DFT results

[HSE06] FeSi-type RuSi (space group P213), molybdenum substituting for ruthenium (Mo(Ru)), 1 out of 16: calculated width of the largest electronic gap close to EF = 0.337 eV, calculated energy of the lowest unoccupied state relative to the highest occupied state = 0.000 eV; vs experiment: undoped RuSi (P213): band gap = 0.31 eV (activated resistivity)
[HSE06] Pb3CdS2Se2 (space group R3m), Cl substituting for S (next to 3 Cd and 3 Pb), 1 in 8: calculated width of the largest electronic gap close to EF = 0.981 eV, calculated energy of the lowest unoccupied state relative to the highest occupied state = 0.000 eV
[PBEsol] Si7C2Ge5 (space group C2): calculated width of the largest electronic gap close to EF = 0.383 eV, calculated energy of the lowest unoccupied state relative to the highest occupied state = 0.383 eV
[WC] HfZrO4 (space group I41/amd), neutral zirconium-on-hafnium antisite (Zr(Hf)), calculated in a cell of 24 atoms: calculated width of the largest electronic gap close to EF = 3.337 eV, calculated energy of the lowest unoccupied state relative to the highest occupied state = 3.337 eV
[RS-DDH] Rb2PdI2Br4 (space group I4/mmm), chlorine substituting for bromine (Cl(Br)), 1 out of 16: calculated width of the largest electronic gap close to EF = 1.306 eV, calculated energy of the lowest unoccupied state relative to the highest occupied state = 1.306 eV
[HSE06] Al6PAsSb4 (space group P1), carbon substituting for phosphorus (C(P)), 1 out of 4 (remark: doubtful: the k-mesh, or the interpolation on it, may be too coarse): calculated width of the largest electronic gap close to EF = 1.155 eV
[HSE06] ReO2F3 (space group P21/c), nitrogen substituting for oxygen (N(O)) (site 2 of 2), 1 out of 16 (remark: doubtful): calculated width of the largest electronic gap close to EF = 2.960 eV
[r2SCAN] Ba2GeTe2F2 (space group P-4m2), neutral tellurium-on-germanium antisite (Te(Ge)), calculated in a cell of 28 atoms: calculated width of the largest electronic gap close to EF = 0.795 eV, calculated energy of the lowest unoccupied state relative to the highest occupied state = 0.795 eV
[B1WC] In2PbBr6 (space group R3): calculated width of the largest electronic gap close to EF = 2.891 eV, calculated energy of the lowest unoccupied state relative to the highest occupied state = 2.891 eV
[PBEsol] Be2Zn4SSe5 (space group P3m1), neutral sulfur-on-selenium antisite (S(Se)) (site 4 of 5), calculated in a cell of 48 atoms: calculated width of the largest electronic gap close to EF = 1.726 eV, calculated energy of the lowest unoccupied state relative to the highest occupied state = 1.726 eV
[PBE0] Cd6ZnS2Se5 (space group R3m), neutral zinc-on-cadmium antisite (Zn(Cd)) (site 1 of 6), calculated in a cell of 42 atoms: calculated width of the largest electronic gap close to EF = 2.255 eV, calculated energy of the lowest unoccupied state relative to the highest occupied state = 2.255 eV
[PBEsol0] ZnGa2S2Te2 (space group P1): calculated width of the largest electronic gap close to EF = 2.982 eV, calculated energy of the lowest unoccupied state relative to the highest occupied state = 2.982 eV
[HSE06] CaAl2O4 (space group P21/m), cerium substituting for calcium (Ce(Ca)), 1 out of 4: calculated width of the largest electronic gap close to EF = 3.110 eV, calculated energy of the lowest unoccupied state relative to the highest occupied state = 0.660 eV, net spin magnetic moment per cell = 2 μB, largest on-site spin moment = 1.076 μB
[HISS] In3AlAs4 (space group P3m1): calculated width of the largest electronic gap close to EF = 1.168 eV, calculated energy of the lowest unoccupied state relative to the highest occupied state = 1.168 eV
[r2SCAN] SrSnGeO5 (space group C2/c), antimony substituting for tin (Sb(Sn)), 1 out of 4: calculated width of the largest electronic gap close to EF = 2.686 eV, calculated energy of the lowest unoccupied state relative to the highest occupied state = 0.000 eV
[SOGGA] In4Al3P7 (space group R3m), neutral phosphorus-on-aluminum antisite (P(Al)) (site 2 of 3), calculated in a cell of 42 atoms: calculated width of the largest electronic gap close to EF = 0.402 eV, calculated energy of the lowest unoccupied state relative to the highest occupied state = 0.402 eV
[DD-r2SCANH] Cs2Li2ThSe4 (space group C2/m), neutral selenium vacancy (V(Se)) (3-fold site), calculated in a cell of 27 atoms: calculated width of the largest electronic gap close to EF = 2.087 eV, calculated energy of the lowest unoccupied state relative to the highest occupied state = 1.180 eV, net spin magnetic moment per cell = 0.000 μB, largest on-site spin moment = 0.063 μB
[r2SCAN] Ca3Ga2P4 (space group C2/c), Pb substituting for Ga, 12.5% Pb: calculated width of the largest electronic gap close to EF = 0.451 eV, calculated energy of the lowest unoccupied state relative to the highest occupied state = 0.236 eV
[AM05] Sc2Se3 (space group P-31c), neutral selenium interstitial (Se(i)), calculated in a cell of 40 atoms: calculated width of the largest electronic gap close to EF = 0.830 eV, calculated energy of the lowest unoccupied state relative to the highest occupied state = 0.830 eV; vs experiment: undoped Sc2Se3 (Fddd): band gap = 2.13 eV
[GAM] CdZn2Te3 (space group C2221), substitutional boron on the zinc site (site 2 of 2), substituted fraction x = 1/8: calculated width of the largest electronic gap close to EF = 0.683 eV, calculated energy of the lowest unoccupied state relative to the highest occupied state = 0.000 eV
[mBEEF] Ba3SrNb2O9 (space group P-3m1), As substituting for O (6-fold site), 1 in 18 (remark: doubtful): calculated width of the largest electronic gap close to EF = 0.587 eV
[r2SCAN+D3(BJ)] Ba3SiO5 (space group I4/mcm): calculated width of the largest electronic gap close to EF = 4.003 eV, calculated energy of the lowest unoccupied state relative to the highest occupied state = 4.003 eV
[r2SCAN+rVV10] tetragonal Cu2CdGeSe4, aluminum substituting for germanium (Al(Ge)), 1 out of 4: calculated width of the largest electronic gap close to EF = 0.319 eV, calculated energy of the lowest unoccupied state relative to the highest occupied state = 0.000 eV; vs experiment: undoped Cu2CdGeSe4 (α, stannite type, I-42m): band gap = 1.29 eV
[vdW-DF2] YHBrI, neutral Y vacancy in a sheet, 36-atom cell: calculated width of the largest electronic gap close to EF = 2.272 eV, calculated energy of the lowest unoccupied state relative to the highest occupied state = 0.205 eV